DFT results

With hybrid DFT (HSE06), we obtain for the (100) surface of CoNi3Al3 [Imm2] (4.0 Å film) a D(E) averaged from about 0.2 eV below to about 0.2 eV above EF of 0.328 states/eV per atom, an electron spin polarization in an energy window around EF of 4.98 % and a largest single-site spin moment (m_max) of 1.967 μ_B. Calculations on rutile vanadium(IV) oxide(101) (4.8 Å thick layer) with DFT-PBEsol yield a D(E) averaged from about 0.2 eV below to about 0.2 eV above EF of 0.235 states/eV per atom, an electron spin polarization in an energy window around EF of 98.13 % and a largest single-site spin moment (m_max) of 0.822 μ_B. With DFT-PBEsol, we obtain for MnP-type nickel monosilicide a D(E) averaged from about 0.2 eV below to about 0.2 eV above EF of 0.265 states/eV per atom. Calculations on intermetallic Ag4Cu(110) [P4/mmm] (6.1 Å thick layer) with DFT (r2SCAN) yield a D(E) averaged from about 0.2 eV below to about 0.2 eV above EF of 0.299 states/eV per atom. Calculations on intermetallic Zr2V3Ir(10-10) [P6_3/mmc] (13.3 Å thick layer) with DFT (r2SCAN) yield a D(E) averaged from about 0.2 eV below to about 0.2 eV above EF of 1.113 states/eV per atom. Calculations on intermetallic Ta2W(001) [Cmcm] (9.2 Å thick layer) with DFT-PBEsol yield a D(E) averaged from about 0.2 eV below to about 0.2 eV above EF of 0.935 states/eV per atom. With DFT-PBEsol, we obtain for the (11-20) facet of strontium palladium phosphide SrPdP [P6_3/mmc] (6.1 Å thick layer) a D(E) averaged from about 0.2 eV below to about 0.2 eV above EF of 0.990 states/eV per atom. With DFT-PBEsol, we obtain for the (100) surface of Rb3O4F [I4/mmm] (8.1 Å film) a D(E) averaged from about 0.2 eV below to about 0.2 eV above EF of 1.482 states/eV per atom. As measured, ErTiGe (P4/nmm) has an ordered moment of 8.6 μB (for Er, 2 K, neutron powder diffraction). Calculations on ErTiGe [P4/nmm] with r2SCAN+SOC yield a D(E) averaged from about 0.2 eV below to about 0.2 eV above EF of 1.281 states/eV per atom, a largest single-site spin moment (m_max) of 2.570 μ_B and a largest orbital moment magnitude on any atom of 2.221 μ_B. With hybrid DFT (HSE06), we obtain for a (10-10)-cut slab of hafnium copper telluride Hf6CuTe2 (ca. 13 Å thick, in the ordered crystal's own setting, outermost Hf sites occupied by Zr) (remark: doubtful: the cells may be in different spin or electronic states, so their differences needn't come from the stated change) a D(E) averaged from about 0.2 eV below to about 0.2 eV above EF of 0.433 states/eV per atom. With hybrid DFT (HSE06), we obtain for the (11-20) facet of palladium telluride Pd2Te3 [R-3] (10.6 Å thick layer) a D(E) averaged from about 0.2 eV below to about 0.2 eV above EF of 0.354 states/eV per atom. With EV93, we obtain for intermetallic Mn2FePtNi2 [P4mm] a D(E) averaged from about 0.2 eV below to about 0.2 eV above EF of 0.661 states/eV per atom, an electron spin polarization in an energy window around EF of -54.12 % and a largest single-site spin moment (m_max) of 3.697 μ_B. With DFT (r2SCAN), we obtain for iron monoboride(100) [Cmcm] (8.5 Å thick layer) a D(E) averaged from about 0.2 eV below to about 0.2 eV above EF of 0.529 states/eV per atom, an electron spin polarization in an energy window around EF of -42.27 % and a largest single-site spin moment (m_max) of 2.375 μ_B. Calculations on the (010) facet of molybdenum nickel boride MoNiB2 [P2_1/m] (7.6 Å thick layer) with r2SCAN+rVV10 yield a D(E) averaged from about 0.2 eV below to about 0.2 eV above EF of 0.433 states/eV per atom. Calculations on Zr6Al2P [P-62m] with MS-B86bl yield a D(E) averaged from about 0.2 eV below to about 0.2 eV above EF of 0.981 states/eV per atom. Calculations on intermetallic NbRhPtCu(100) [I-4m2] (7.8 Å thick layer) with DFT-PBEsol yield a D(E) averaged from about 0.2 eV below to about 0.2 eV above EF of 1.034 states/eV per atom. With DFT-PBEsol, we obtain for intermetallic Y2ScZn [P4mm] a D(E) averaged from about 0.2 eV below to about 0.2 eV above EF of 1.237 states/eV per atom, a mean magnitude of the group velocity on the Fermi surface of 2.196 10⁵ m/s, a Voigt–Reuss–Hill shear modulus of 30.06 GPa, an E_Hill of 75.79 GPa, an elastic tensor component C11 of 89.19 GPa and an elastic tensor component C12 of 30.61 GPa. Calculations on the (100) surface of MnFe2Ni3 [P4/nmm] (7.0 Å film) with DFT (r2SCAN) yield a D(E) averaged from about 0.2 eV below to about 0.2 eV above EF of 0.739 states/eV per atom, an electron spin polarization in an energy window around EF of -54.53 % and a largest single-site spin moment (m_max) of 4.243 μ_B. Calculations on the (010) surface of SrCuMnTe3 [P21/m] (8.3 Å film) with HISS yield a D(E) averaged from about 0.2 eV below to about 0.2 eV above EF of 0.207 states/eV per atom, an electron spin polarization in an energy window around EF of 98.75 % and a largest single-site spin moment (m_max) of 4.510 μ_B. Calculations on intermetallic Sr4RhAg2 [C2/m] with SOGGA yield a D(E) averaged from about 0.2 eV below to about 0.2 eV above EF of 0.611 states/eV per atom. Calculations on the (110) surface of Fe8Si [I4/mmm] (10.3 Å film) with hybrid DFT (HSE06) yield a D(E) averaged from about 0.2 eV below to about 0.2 eV above EF of 0.350 states/eV per atom, an electron spin polarization in an energy window around EF of -31.37 % and a largest single-site spin moment (m_max) of 3.163 μ_B. Calculations on the (11-20) facet of strontium magnesium zinc germanide SrMgZn2Ge2 [P-3m1] (6.4 Å thick layer) with DFT (LDA) yield a D(E) averaged from about 0.2 eV below to about 0.2 eV above EF of 0.552 states/eV per atom. With hybrid DFT (HSE06), we obtain for intermetallic Ti5CuAl4(101) [P4/mmm] (5.5 Å thick layer) a D(E) averaged from about 0.2 eV below to about 0.2 eV above EF of 0.743 states/eV per atom. With mBEEF, we obtain for intermetallic TaPt5(110) [C2/m] (14.1 Å thick layer) a D(E) averaged from about 0.2 eV below to about 0.2 eV above EF of 0.641 states/eV per atom. With r2SCAN+SOC, we obtain for Sc3PTe(010) [P2_1/m] (5.8 Å thick layer) a D(E) averaged from about 0.2 eV below to about 0.2 eV above EF of 0.995 states/eV per atom. Calculations on the titanium cobalt germanide TiCoGe2 [P4/nmm] with r2SCAN+rVV10 yield a D(E) averaged from about 0.2 eV below to about 0.2 eV above EF of 0.551 states/eV per atom. With DFT (r2SCAN), we obtain for intermetallic La5Au(110) [P4/mmm] (5.3 Å thick layer) a D(E) averaged from about 0.2 eV below to about 0.2 eV above EF of 1.603 states/eV per atom. Calculations on ZnLaAsN(11-20) [P6_3mc] (10.0 Å thick layer) with r2SCAN+SOC yield a D(E) averaged from about 0.2 eV below to about 0.2 eV above EF of 0.747 states/eV per atom. Calculations on the (010) facet of barium iridium oxide Ba6IrO2 [C2/m] (6.5 Å thick layer) with hybrid DFT (HSE06) yield a D(E) averaged from about 0.2 eV below to about 0.2 eV above EF of 0.511 states/eV per atom. Calculations on a (110) film of GdAl (about 8 Å thick, with Mg for the outermost Al) with DFT-PBEsol yield a D(E) averaged from about 0.2 eV below to about 0.2 eV above EF of 1.207 states/eV per atom, an electron spin polarization in an energy window around EF of 0.66 % and a largest single-site spin moment (m_max) of 6.971 μ_B. With DFT-PBEsol, we obtain for the (100) facet of scandium nickel silicide ScNiSi3 [Cmmm] (5.7 Å thick layer) a D(E) averaged from about 0.2 eV below to about 0.2 eV above EF of 0.559 states/eV per atom. Calculations on the (11-20) facet of yttrium gallium selenide Y2Ga2Se [R-3m] (8.2 Å thick layer) with DFT (LDA) yield a D(E) averaged from about 0.2 eV below to about 0.2 eV above EF of 0.551 states/eV per atom.